Simulation summary

We ran PBE on the (010) facet of monoclinic indium monotelluride [C2/m, No. 12] (slab thickness = 8.9 Å) and found that its theoretical smallest valence-to-conduction band gap at the same k-point is 0.703 eV. In experiments on bulk InTe (I4/mcm), the band gap is 0.22 eV (polycrystal, optical absorption).

We ran HSE06@PBE on a sheet of hexagonal Hg3AsSe4I [P63mc, No. 186] (1-layer) and found that its theoretical smallest valence-to-conduction band gap at the same k-point is 2.641 eV.

We ran HSE06@PBE on the (001) facet of alpha-cristobalite silica (slab thickness = 10.3 Å) and found that its theoretical smallest valence-to-conduction band gap at the same k-point is 5.754 eV. Experimentally, bulk SiO2 (P42/mnm) has an optical gap of 8.75 eV (single crystal, 290 K, optical absorption threshold).

When the (110) surface of AgInTe2 [I-42d] (9.0 Å film) is calculated with LDA, the theoretical smallest valence-to-conduction band gap at the same k-point is 1.026 eV. Experiment gives bulk AgInTe2 (I-42d) a smallest direct gap of 1.12 eV (300 K, absorption).